## DyTaO4 (P2/c)
r²SCAN results
remark: 4f levels left out
calculated E_g (direct): 4.98 eV

## orthorhombic GeF2 (P2_12_12_1)
HSE06 results
calculated E_g (direct): 5.62 eV

## trigonal Li2AgCl3 (P-3m1)
r²SCAN results
calculated E_g (direct): 3.88 eV

## orthorhombic CaB3C2N (Amm2)
HSE06 results
calculated E_g (direct): 1.53 eV
density: 2.30 g/cm3
energy above the convex hull of competing phases: 22 meV per atom

## orthorhombic LiBeBN2 (Pmm2)
HSE06 results
calculated E_g (direct): 4.00 eV

## tetragonal SnBrF3 (P4/mmm)
rev-vdW-DF2 results
calculated E_g (direct): 0.72 eV

## KCoO2 (P4/nmm)
r²SCAN+U results
calculated E_g (direct): 1.89 eV

## hexagonal AlS (P6_3/mmc)
HSE06 results
calculated E_g (direct): 3.17 eV

## scheelite-type CaMoO4
HSE06 results
calculated E_g (direct): 4.86 eV
expt.: band gap 4.76 eV (single crystal, optical absorption edge)

## LuWSe2Br3 (P-3)
HSE06 results
calculated E_g (direct): 1.82 eV

## tetragonal Cu2GaAlS4 (I-4)
HSE06 results
calculated E_g (direct): 2.61 eV

## monoclinic SbIF2 (Cm)
HSE06 results
calculated E_g (direct): 3.54 eV

## trigonal HgTaO3 (P-31m)
HSE06 results
calculated E_g (direct): 3.47 eV
density: 7.77 g/cm3
energy above the convex hull of competing phases: -10 meV per atom

## rhombohedral Tl3(TeO3)F (R3m)
HSE06 results
calculated E_g (direct): 2.52 eV

## tetragonal TlInTe2
r²SCAN results
calculated E_g (direct): 1.07 eV

## trigonal LiTm2PS2 (P-3m1)
HSE06 results
remark: 4f levels left out
calculated E_g (direct): 2.34 eV

## KInS2 (R-3m)
HSE06 results
calculated E_g (direct): 3.20 eV

## rhombohedral CrThGeO7 (R3m)
r²SCAN results
calculated E_g (direct): 2.57 eV

## tetragonal Tl2FeGaSe4 (I-42m)
HSE06 results
calculated E_g (direct): 1.10 eV

## Dion–Jacobson layered perovskite CsBa2Ta3O10
HSE06 results
calculated E_g (direct): 3.81 eV
calculated fundamental gap including spin–orbit effects: 3.41 eV

## LaFePO (P4/nmm)
r²SCAN results
calculated E_g (direct): 0.26 eV

## monoclinic RbBr3 (P2_1/c)
r²SCAN+rVV10 results
calculated E_g (direct): 2.45 eV

## trigonal Ge2Cl (P-3m1)
HSE06 results
calculated E_g (direct): 1.01 eV

## orthorhombic YSeI (Pmmn)
r²SCAN+rVV10 results
calculated E_g (direct): 2.57 eV